Simulation summary

At the r2SCAN level, Ge_Au (q = 0) (4-fold site) in La2MnAu3Ge4 [No. 115] (30 atoms per supercell, pure elements as reference) shows a formation energy E_f of 1.60 eV.

At the HSE06 level, Va_Zn (q = 0) (site 2 of 3) in CdZn5S3Se3 [No. 146] (calculated in a cell of 24 atoms) (remark: doubtful: the moment doesn't fit the electron count, so bands are partly filled on this k-mesh) shows a calculated largest energy gap near the Fermi level of 1.910 eV, a calculated highest occupied to lowest unoccupied eigenvalue gap of 0.000 eV, a total spin moment ms of the cell of 0.999 μ_B and a maximum site-projected spin moment of 0.108 μ_B.

At the SCAN level, the (110) BeCdSe2 surface [No. 122] (6.0 Å slab) (remark: doubtful: it includes the strain energy of another functional's geometry) shows an E_surf of 0.46 J m⁻².

According to TASK, the (101) Ti3FeIr2 surface [No. 123] (11.2 Å slab) has an E_vac − EF of 2.98 eV.

According to r2SCAN, P_Si (next to 4 Sn) in ordered Sn0.5Ge0.1Si0.4 [No. 8] (substituted fraction x = 1/12) has a lattice parameter along the a axis of 7.378 Å, a unit-cell parameter b of 21.28 Å, a lattice constant c of 4.281 Å, an average of the 4 shortest interatomic distances from the doping site of 2.633 Å and a ΔV_atom/V_atom of 0.699 %.

At the PBEsol level, Y2SSe2 [No. 71] shows a mean atomic volume of 26.8 A^3/atom.

Experiment gives MoO3 (Pnma) a band gap of 2.8 eV (powder, diffuse reflectance). At the HSE06 level, ε-MoO3 shows a calculated largest energy gap near the Fermi level of 3.286 eV and a calculated highest occupied to lowest unoccupied eigenvalue gap of 3.286 eV.

According to HSE06+D3(BJ), Va_Bi (q = 0) (site 2 of 5) in Bi5SbS4Te5 [No. 1] (30 atoms per supercell, pure elements as reference) (remark: doubtful: it includes the strain energy of another functional's geometry) has a formation energy E_f of 2.21 eV.

According to HSE06, the (010) surface of SrVO3 [P21/m] (7.9 Å film) has a CBM depth below vacuum of 1.60 eV.

According to PBEsol, Al_i (q = 0) in HfCrAlC [No. 187] (calculated in a cell of 32 atoms) (remark: doubtful) has a total spin moment ms of the cell of 9.429 μ_B.

At the vdW-DF3-opt2 level, Ru2Ni3Al2Si3 [Amm2] shows a mean atomic volume of 12.0 A^3/atom.

According to r²SCAN+rVV10+SOC, the (001) Tl2CdGeSe4 surface [No. 121] (6.7 Å slab) has an E_surf of 0.87 J m⁻².

According to PBEsol, the (001) Gd2SCl4 surface [No. 15] (6.8 Å slab) has a CBM depth below vacuum of 4.02 eV.

At the r2SCAN level, the (010) surface of Ca2Rh2Sb [C2/c] (11.3 Å film) shows an E_vac − EF of 3.43 eV.

According to PBEsol, the (001) Hf5C4N surface [No. 87] (9.2 Å slab) has an E_vac − EF of 3.61 eV.

At the r²SCAN+D3(BJ)-ATM+SOC level, a sheet of Mo3S2Se3Te [Cm] (2 layers) shows a conduction-band effective mass of 0.50 m₀.

According to r2SCAN, ordered CdS0.6Te0.4 [No. 44] has a formation energy from the elements of -0.69 eV/atom.

According to r2SCAN, Ag_Pd (8-fold site) in Sr3LaPd4 [No. 123] (substituted fraction x = 1/16) has a DOS near EF (about ±0.4 eV) of 0.377 states/eV per atom.

At the HSE06 level, P_N in Ti4AlCN2 [No. 194] (25% P substitution) shows a DOS near EF (about ±0.4 eV) of 0.313 states/eV per atom.

At the PBEsol level, Al substituting for Sb in Sc10Sn3Sb3 [P31m] (1 in 9) shows a substitution energy E_sub of 1.47 eV.

At the PBEsol level, Ta_Nb in LaNb2Fe9 [No. 12] (substituted fraction x = 1/6) shows a DOS near EF (about ±0.4 eV) of 1.161 states/eV per atom, a spin polarization P close to the Fermi level of -17.13 %, a total spin moment ms of the cell of 39.8 μ_B and a maximum site-projected spin moment of 2.148 μ_B.

According to BLYP+D3, the (010) ordered In0.25Ga0.75P0.5As0.5 surface [No. 8] (6.0 Å slab) has a VBM depth below vacuum of 4.85 eV.

At the optB88-vdW level, the (010) MgAgInSe3 surface [No. 8] (4.2 Å slab) shows a CBM depth below vacuum of 3.91 eV.

According to rVV10, HfNbSeSTe2 [No. 1] has a mean atomic volume of 26.2 A^3/atom.

According to PBEsol, the (10-10) Cd3SSe2 surface [No. 186] (11.0 Å slab) has an E_surf of 0.32 J m⁻².

At the r2SCAN level, A15 Nb3Ga shows a DOS near EF (about ±0.4 eV) of 1.204 states/eV per atom.

At the PBEsol level, CdAs4 [No. 14] shows a mean atomic volume of 23.9 A^3/atom.

At the vdW-DF-C09 level, Ni_Rh in LiZrRhSn [No. 216] (substituted fraction x = 1/8) (remark: doubtful: the moment doesn't fit the electron count, so bands are partly filled on this k-mesh) shows a total spin moment ms of the cell of 0.629 μ_B and a maximum site-projected spin moment of 0.085 μ_B.

According to r2SCAN, P substituting for S (5-fold site) in RbAlS2 [Ama2] (1 in 16) has a calculated largest energy gap near the Fermi level of 2.283 eV and a calculated highest occupied to lowest unoccupied eigenvalue gap of 1.342 eV.

According to HSE06, Zn substituting for Na in NaTlO2 [I41/amd] (1 in 8) has a calculated largest energy gap near the Fermi level of 0.988 eV and a calculated highest occupied to lowest unoccupied eigenvalue gap of 0.000 eV.

At the r2SCAN level, La_Ga (q = 0) in La5Ga2Sn [No. 140] (32 atoms per supercell, pure elements as reference) shows a formation energy E_f of 1.63 eV.

At the r2SCAN level, Al substituting for Si (site 5 of 5) in Sn5Ge2Si5 [P3m1] (1 in 15) shows a DOS near EF (about ±0.4 eV) of 0.088 states/eV per atom.